Calculated properties

| crystal | space group | case | method | remark | atomic volume [Å³/atom] | experiment |
|---|---|---|---|---|---|---|
| HfTiMoNi | P4mm | - | LDA | - | 15 | - |
| HfTi<sub>2</sub>AlC<sub>4</sub> | Pmmm | - | r2SCAN | - | 11 | - |
| La<sub>2</sub>AgAuIn<sub>2</sub>Ga<sub>4</sub> | C2 | +1.6% biaxial strain parallel to (001) | r2SCAN | - | 23 | - |
| β-cristobalite silica | I-42d | - | LDA | - | 15 | SiO2 (P3221): volume 12.56 Å³/atom (diffraction) |
| Cd<sub>2</sub>Hg<sub>2</sub>SeTe<sub>3</sub> | P3m1 | - | r2SCAN | - | 34 | - |
| VTaGe<sub>4</sub> | P-1 | - | HSE06 | - | 15 | - |
| Ti<sub>2</sub>CuGe | P4/mmm | +0.5% biaxial strain parallel to (001) | PET-OMat-S (machine-learned potential) | - | 15 | - |
| AlKCs2Cl6 | Fm-3m, cubic | - | HSE06 | - | 31 | - |
| LaInOSe<sub>2</sub> | Aem2 | - | r2SCAN | - | 23 | - |
| AlN | P42/mnm | - | r2SCAN | - | 11 | AlN (P63mc): volume 10.43 Å³/atom (diffraction) |
| SrTa<sub>2</sub>O<sub>6</sub> (strontium metatantalate) | P4/mmm | - | GAM | - | 14 | SrTa2O6 (Pnma): volume 13.12 Å³/atom (diffraction) |
| Ti<sub>6</sub>RuTe<sub>2</sub> | P-62m | - | SCAN | - | 18 | - |
| ZrTiGe | I4/mmm | - | SevenNet-l3i5 (machine-learned potential) | - | 18 | - |
| KAuP<sub>2</sub> | Cm | - | TM | - | 25 | - |
| RbKPdBr4 | Pmmm | - | rSCAN | - | 36 | - |
| Zr<sub>3</sub>MnO | Pm-3m | -1% uniaxial strain parallel to [110] | PBEsol+U | doubtful | 17 | - |
| KLi<sub>2</sub>F<sub>3</sub> | Immm | -0.8% biaxial strain parallel to (010) | HSE06 | - | 12 | - |
| YFI<sub>2</sub> | P6<sub>3</sub>/mmc | -1.5% biaxial strain parallel to (11-20) | r2SCAN+D3(BJ) | - | 28 | - |
| Ti<sub>2</sub>AlSb<sub>3</sub> | P-4m2 | - | r2SCAN | - | 20 | - |
| RuAl5 | Pmmm | - | mBEEF | - | 15 | - |
| LiSi (lithium monosilicide) | P3m1 | - | vdW-DF | - | 18 | LiSi (I41/a): volume 15.70 Å³/atom (293 K, diffraction) |
| Ti<sub>2</sub>Ru<sub>3</sub>Al | Cmmm | - | r2SCAN | - | 14 | - |
| Sn<sub>3</sub>S<sub>2</sub>Se<sub>4</sub> | P-3m1 | +1.5% biaxial strain parallel to (0001) | r2SCAN+D3(BJ) | - | 26 | - |
| AuSn<sub>2</sub> | Fm-3m | - | HISS | - | 25 | AuSn2 (Pbca): volume 23.72 Å³/atom (diffraction) |